According to a calculation of Ce³⁺'s light (PBEsol ΔSCF and a learned potential's force constants), Y2Si3O3N4 [P-421m] has a width of each of the two Ce³⁺ emission bands at room temperature of 222 meV.

At the a calculation of Ce³⁺'s light (PBEsol ΔSCF and a learned potential's force constants) level, monoclinic Ca2YF7 [C2] shows a width of each of the two Ce³⁺ emission bands at room temperature of 440 meV.

At the a calculation of Ce³⁺'s light (PBEsol ΔSCF and a learned potential's force constants) level, tetragonal Na2CaP4O12 [P4/nbm] shows a width of each of the two Ce³⁺ emission bands at room temperature of 134 meV.

At the a calculation of Ce³⁺'s light (PBEsol ΔSCF and a learned potential's force constants) level, monoclinic strontium hypophosphite (Sr(H2PO2)2) [C2/c] shows a width of each of the two Ce³⁺ emission bands at room temperature of 223 meV.